Calculated properties

When gallium bismuth oxide (GaBiO4) (#152) is calculated with r2SCAN, the electron effective mass is 0.43 m_e.

We ran PBE on the Ru-Rh-Ag-Al compound RuRhAgAl (#216) and found that its density of states within about 0.2 eV of the Fermi level is 1.221 states/eV per atom, its mean Fermi velocity is 2.823 10⁵ m/s, its shear modulus (Hill average) is 58.85 GPa, its Young's modulus (Hill average) is 159.3 GPa, its elastic constant C11 is 217.6 GPa and its elastic constant C12 is 162.5 GPa.

We ran PBE on HfTiSi2O8 (I-4m2) and found that its volume is 11 Å³/atom.

When SrV7O12 (R-3) is calculated with PBE+U, the lattice constant a is 10.77 Å and the lattice constant c is 6.577 Å.

When copper zinc lead sulfide (Cu2ZnPbS4) (#31) is calculated with r2SCAN, the density is 5.307 g/cm³, the mean distance to the nearest neighbour is 2.335 Å, the lattice constant a is 7.742 Å, the lattice constant b is 6.690 Å, the lattice constant c is 6.378 Å and the shortest distance from Pb to another atom is 2.593 Å.

When vanadium rhenium sulfide (VReS4) (#164) is calculated with r2SCAN, the magnetic moment is 0.2 μB/atom.

When Mg3N2O8 (#14) (-2% uniaxial strain along [001]) is calculated with PBE, the lattice constant a is 4.665 Å, the lattice constant b is 8.465 Å, the lattice constant c is 8.420 Å, the density is 2.711 g/cm³, the mean distance to the nearest neighbour is 1.530 Å and the shortest distance from Mg to its first shell of neighbours is 1.993 Å.

We ran PBE on hexagonal diamond elemental silicon (+1% biaxial strain in the (10-10) plane, other dimensions held) and found that its mean distance to the nearest neighbour is 2.372 Å, its shortest distance from Si to its first shell of neighbours is 2.372 Å and its longest distance from Si to its first shell of neighbours is 2.401 Å.

When fcc aluminium is calculated with CHGNet 0.3.0 (machine-learned potential), the volume is 17 Å³/atom. When Al (Fm-3m) is measured, the volume is 16.41 Å³/atom (diffraction).

We ran MACE-MPA-0 (machine-learned potential) on magnesium cadmium cobalt oxide (MgCd2CoO4) (#156) (remark: not the ground state; without LO-TO splitting) and found that its highest zone-center phonon is 552 cm-1.

When InGaP2 (P3m1) is calculated with MACE-MPA-0 (machine-learned potential), the volume is 24 Å³/atom.

We ran PBE on ScAlO3 (Cm) (-1% biaxial strain in the (100) plane) and found that its energy relative to the unstrained cell is 1.682 meV/atom and its mean in-plane stress, positive in tension is -2.122 GPa.